{"formula": "NiCu", "sg": "P4/mmm, no. 123", "case": "(110) surface plane, 7.0 Å thick", "xc": "PBEsol", "theoretical bandgap [eV]": 0.00}
{"formula": "MgCd2ZnTe4", "sg": "Cm", "case": "(010) surface, 6.9 Å film", "xc": "PBE", "theoretical bandgap [eV]": 1.70}
{"formula": "2H-WTe2", "sg": "P63/mmc", "xc": "HSE06", "theoretical bandgap [eV]": 1.23, "expt.": "WTe2 (1T' monolayer, Pmn21): band gap = 0.06 eV (monolayer, film, ARPES)"}
{"formula": "AuGaTe2", "sg": "P3m1", "case": "(11-20) surface, 8.8 Å film", "xc": "LDA", "theoretical bandgap [eV]": 0.75}
{"formula": "stishovite (SiO2)", "sg": "P42/mnm", "case": "(100) surface, 8.4 Å film", "xc": "HSE06@PBE", "theoretical bandgap [eV]": 6.74, "expt.": "bulk SiO2 (P42/mnm): optical gap = 8.75 eV (single crystal, 290 K, optical absorption threshold)"}
{"formula": "Pb3S2Se", "sg": "P-3m1, no. 164", "case": "(11-20) surface plane, 4.2 Å thick", "xc": "HSE06", "theoretical bandgap [eV]": 2.34}
{"formula": "zinc-blende CdSe", "sg": "F-43m", "case": "(110) surface, 6.6 Å film", "xc": "HSE06@PBE", "theoretical bandgap [eV]": 2.23, "expt.": "bulk CdSe (zincblende, F-43m): band gap = 1.7 eV (300 K)"}
{"formula": "InScN2", "sg": "Pmm2, no. 25", "xc": "PBEsol", "theoretical bandgap [eV]": 1.35}